{"formula": "CoMoTaTi", "sg": "F-43m", "xc": "HSE06", "remark": "without LO-TO splitting", "top optical phonon [cm⁻¹]": 268}
{"formula": "Sc2SiS", "sg": "R-3m", "xc": "r2SCAN", "volume [Å³ per atom]": 19.3}
{"formula": "AlB3N4", "sg": "Amm2", "xc": "N12", "mean electron mass [electron masses]": 0.65}
{"formula": "carbon diselenide", "sg": "P4_2/mnm", "case": "[110]–[001] shear strain: +1.5%", "xc": "HSE06+D3", "mean electron mass [electron masses]": 1.23}
{"formula": "Mn6HgSe7", "sg": "I-4m2", "xc": "PBEsol", "net moment [μB per atom]": 2.10}
{"formula": "Zn4IrMn", "sg": "C2/m", "xc": "optB88-vdW", "density of states within about 0.4 eV of the Fermi level [states/eV per atom]": 0.383, "largest spin moment on one atom [μB]": 3.353}
{"formula": "NbGaCa2O6", "sg": "I4/m", "xc": "mBJ", "remark": "doubtful", "mean electron mass [electron masses]": 2.60}
{"formula": "trigonal Se", "sg": "P3221", "xc": "rev-vdW-DF2", "remark": "doubtful: it relaxed to a cell whose proportions differ from the given one's by over 8%", "shear modulus (Hill average) [GPa]": 17.32, "Young's modulus (Hill average) [GPa]": 42.75, "elastic constant C11 [GPa]": 34.24, "elastic constant C12 [GPa]": 9.81, "elastic constant C13 [GPa]": 26.39, "measured": "shear modulus = 6.46 GPa (gray), Young's modulus = 23.4 GPa (hexagonal, isotropic average from single-crystal elastic constants, ultrasonics), C11 = 19.8 GPa (single crystal), C12 = 7.1 GPa (hexagonal, single crystal, 300 K), C13 = 26.2 GPa (hexagonal, single crystal, 300 K)"}
{"formula": "Bi2SbAsS6Se2", "sg": "P1", "xc": "TPSSh", "theoretical smallest direct gap [eV]": 2.221}
{"formula": "Li6UO6", "sg": "R-3m", "case": "+1% uniaxial strain along [1-100]", "xc": "PBEsol", "static permittivity": 6.9}
{"formula": "TiCoGe", "sg": "P-62m", "case": "at 5 GPa", "xc": "PBEsol", "density of states within about 0.2 eV of the Fermi level [states/eV per atom]": 0.801, "spin polarisation near the Fermi level [%]": 3.29, "largest spin moment on one atom [μB]": 0.075}
{"formula": "MgBi2O4", "sg": "C2/m", "case": "at 1.5 GPa", "xc": "HSE06", "lattice constant a [Å]": 11.31, "lattice constant b [Å]": 3.257, "lattice constant c [Å]": 6.468, "density [g/cm³]": 8.471, "mean distance to the nearest neighbour [Å]": 2.136, "shortest distance from O to its first shell of neighbours [Å]": 2.029}
{"formula": "ScV2Ga4", "sg": "I4/mmm", "xc": "v2-sregTM", "density of states within about 0.2 eV of the Fermi level [states/eV per atom]": 0.496}
{"formula": "V2CO", "sg": "P6_3/mmc", "xc": "r2SCAN", "density of states within about 0.2 eV of the Fermi level [states/eV per atom]": 0.557, "shear modulus (Hill average) [GPa]": 113.0, "Young's modulus (Hill average) [GPa]": 297.6, "elastic constant C11 [GPa]": 430.3, "elastic constant C12 [GPa]": 195.8, "elastic constant C13 [GPa]": 179.4}
{"formula": "Al2CuLiSe2S2", "sg": "C2", "xc": "r2SCAN", "theoretical band gap [eV]": 2.51}
{"formula": "Au9CoAg2", "sg": "C2/m", "xc": "EAM (force field)", "volume [Å³ per atom]": 16.4}
{"formula": "Zn5CdS5Se", "sg": "P3m1", "xc": "PBEsol", "elastic constant C13 [GPa]": 44.75, "elastic constant C33 [GPa]": 140.2, "elastic constant C44 [GPa]": 23.47, "Poisson's ratio (Hill average)": 0.324, "longitudinal speed of sound in a polycrystal [km/s]": 4.917, "transverse speed of sound in a polycrystal [km/s]": 2.508}
{"formula": "FeNbBC", "sg": "P4/nmm", "case": "cell parameters taken from HfFeBC", "xc": "PBEsol", "mean distance to the nearest neighbour [Å]": 1.846, "mean distance from the Nb site to its 5 nearest neighbours [Å]": 2.312}
{"formula": "ordered Cd0.25Zn0.75Se", "sg": "I-42m", "xc": "MACE-MPA-0 (machine-learned potential)", "volume [Å³ per atom]": 25.2}
{"formula": "AlAg2", "sg": "Pmmn", "case": "under biaxial strain of -1.5% in the (001) plane", "xc": "EAM (force field)", "volume [Å³ per atom]": 16.6}
{"formula": "ordered Sn0.125Ge0.125Si0.75", "sg": "I-4", "case": "+2.4% (100) biaxial strain, out-of-plane dimension fixed", "xc": "HSE06", "mean electron mass [electron masses]": 0.26}
{"formula": "Ag4TeSe5", "sg": "I4/m", "xc": "rev-vdW-DF2", "remark": "doubtful: it includes the strain energy of another functional's geometry", "energy of formation [eV per atom]": -0.04}
{"formula": "InRbAs", "sg": "C2/m", "xc": "PBEsol", "remark": "doubtful", "static permittivity": 14.5}
{"formula": "ordered Ba0.5Sr0.5Tl2O2", "sg": "P2/m", "xc": "rVV10", "remark": "doubtful", "hole mass (harmonic mean over directions) [m_e]": 0.794}